Formula & Space group & Method & Result & observed \\
\hline
FeNbBr6 & C2/m & r2SCAN+U & calculated density 4.12 g cm⁻³ & - \\
Sc$_{2}$Cs$_{3}$Br$_{9}$ & P$\bar{3}$m1 & r2SCAN+rVV10 & atomic volume 33.5 A^3/atom & - \\
V$_{5}$Rb$_{3}$O$_{14}$ & P31m & r2SCAN+U & atomic volume 15.9 A^3/atom & volume = 15.76 Å³/atom (296 K, diffraction) \\
antifluorite Rb$_{2}$O & - & DFT-r2SCAN & atomic volume 25.6 A^3/atom & volume = 25.52 Å³/atom (diffraction) \\
Na2ScAgBi2 & P-4m2 & r2SCAN+rVV10 & ΔH$_{f}$ -0.45 eV/atom & - \\
Cu$_{2}$GeSe$_{3}$ & Cc & DFT-HSE06 & atomic volume 21.9 A^3/atom & volume = 21.48 Å³/atom (293 K, diffraction) \\
SnAcRbO$_{4}$ & I4mm & r2SCANh & theoretical E$_{g}$ 4.41 eV & - \\
WZnO$_{4}$ & F$\bar{4}$3m & DFT-HSE06 & magnetization M 0.00 μB/atom & - \\
Nb$_{3}$B & Pm$\bar{3}$n & DFT-r2SCAN & rigidity modulus 59 GPa; elastic modulus 160 GPa & - \\
AcCsO$_{2}$ & R$\bar{3}$m & G₀W₀@r2SCAN, before the exciton & one-shot GW bandgap before subtracting the exciton binding energy 4.40 eV & - \\
Cs$_{2}$O & P$\bar{6}$2m & DFT-PBE & ΔH$_{f}$ -0.86 eV/atom & Cs2O (anti-CdCl2 type, R-3m): formation enthalpy = -346 kJ/mol \\
EuB$_{2}$O$_{2}$F$_{4}$ & C2 & DFT-r2SCAN & calculated density 4.57 g cm⁻³; E$_{compound}$ − E$_{competing}$ phases 137 meV/atom; cohesive energy 5.79 eV/atom & - \\